First-principles data

rhombohedral GaInSSe in R3m, #160, 2D form, 3L by PBE+D3 (remark: doubtful) -> hole mass (harmonic mean over directions) 2.957 m_e
MgCdTe2 in R3m, Al substituting for Cd, 1 in 7 by DFT-PBE -> calculated widest gap near the Fermi level 1.209 eV, calculated gap between filled and empty levels 0.000 eV
trigonal GeSi5C5Sn in P3m1, #156 by DFT (LDA) -> density of states within about 0.4 eV of the Fermi level 0.156 states/eV per atom
antifluorite Na2Se in Fm-3m, (110) surface, 14.5 Å film by HSE06@PBE -> calculated band gap 2.85 eV
Tl4TiSnF12 in P-3m1 by DFT-r2SCAN -> calculated widest gap near the Fermi level 3.813 eV, calculated gap between filled and empty levels 3.813 eV
Cd4I3Br3Cl2, 2D form by r2SCAN+D3(BJ) (remark: doubtful: it includes the strain energy of another functional's geometry) -> energy of mixing from Cd2I3Cl and Cd2Br3Cl as such sheets 1.024 meV/atom
trigonal ordered In0.5Ga0.5S in P-3m1, #164, neutral interstitial In, in-plane strain: +0.75% biaxial, plane: (0001), cell size: 32 atoms, μi = μi(pure element) by DFT (LDA) (remark: doubtful: it includes the strain energy of another functional's geometry) -> formation energy 1.13 eV
ilmenite-type manganese metastannate, Cr on the Sn site, site fraction 1/8 by DFT-PBE -> net spin moment of the cell 2 μB, largest spin moment on one atom 4.053 μB
Li2CuO2 in Immm, (010) surface, 7.4 Å film by DFT-PBE -> ionization potential 4.01 eV
Ba2GeSe2TeS in Pm by DFT-r2SCAN -> volume 32.7 Å³/atom
trigonal PdTeSe in P3m1, #156 by PET-OMAD-S (machine-learned potential) -> formation energy -0.33 eV/atom
orthorhombic barium strontium hafnium oxide (BaSrHf2O6) in Cmmm, #65 by DFT-r2SCAN -> lattice constant a 8.249 Å, lattice constant b 8.290 Å, lattice constant c 4.159 Å
CuPt-ordered In0.5Ga0.5Sb in R3m, #160 by DFT-PBEsol -> volume 32.4 Å³/atom
rhombohedral hafnium molybdenum carbide (Hf2Mo2C3) in R3m, #160 by DFT-r2SCAN -> lattice constant a 3.143 Å, lattice constant c 30.63 Å
monoclinic InBi2SbTe4Se2 in Cm, #8 by PBE+D3(BJ) -> volume 30.6 Å³/atom
monoclinic Al4GeO8 in C2/m, #12, (001) slab, film thickness 7.6 Å by LAK -> electron affinity 4.19 eV
2H graphite (carbon), 2D form, 3L by DFT-r2SCAN -> work function 4.36 eV [experimental value: C (P63/mmc): work function = 4.8 eV (film, 7 layers, Kelvin probe force microscopy in ultra-high vacuum)]
hexagonal RhCu intermetallic in P-6m2, #187 by DFT-PBE (remark: doubtful) -> magnetic moment 0.26 μB/atom
monoclinic SnGe3Si2N8 in Pm, #6, C on the N site (site 1 of 8), 6.25% C doping by SCAN -> calculated widest gap near the Fermi level 1.228 eV, calculated gap between filled and empty levels 1.228 eV
tetragonal TiCo2Al2 intermetallic in I4mm, #107, Ge on the Al site (8-fold site), 10% Ge doping by DFT-PBEsol -> lattice constant a 2.798 Å, lattice constant c 15.93 Å, mean distance from the doped site to its 8 nearest neighbours 2.428 Å, change in volume per atom 0.093 %
rhombohedral ordered K0.5Na0.5I in R-3m, #166, neutral K on the Na site, pure-element reservoirs, 28-atom supercell by DFT-PBEsol -> formation energy -0.35 eV
orthorhombic zirconium platinum germanide (ZrPtGe2) in Pmn21, #31, (100) slab, film thickness 8.2 Å by vdW-DF-cx (remark: doubtful: it includes the strain energy of another functional's geometry) -> surface energy 1.53 J/m2
rhombohedral ordered CdI1.5Cl0.5 in R-3m, #166, 2D form, layer number N = 1 by PBE+D3(BJ) -> cleavage energy 0.20 J/m2
wurtzite cadmium monoxide, (10-10) slab, film thickness 9.3 Å by DFT-r2SCAN (remark: doubtful: it includes the strain energy of another functional's geometry) -> surface energy 0.97 J/m2 [experimental value: CdO (Fm-3m): mean surface energy = 0.5 J/m² (rough surface enthalpy from heat of dissolution of powder, heat of solution calorimetry)]